According to a Pourbaix diagram (r2SCAN, with tabulated energies of ions and oxides), BiTiWO₆ in R3 (pH: 7) has an aqueous decomposition free energy ΔG_pbx at 1.23 V and pH 7 of 0.28 eV/atom, a fraction of non-O, non-H atoms dissolved or released as gas at pH 7 and 1.23 V of 17 % and a volume of oxygen-bearing solid decomposition products relative to the original volume at 1.23 V and pH 7 of 0.8.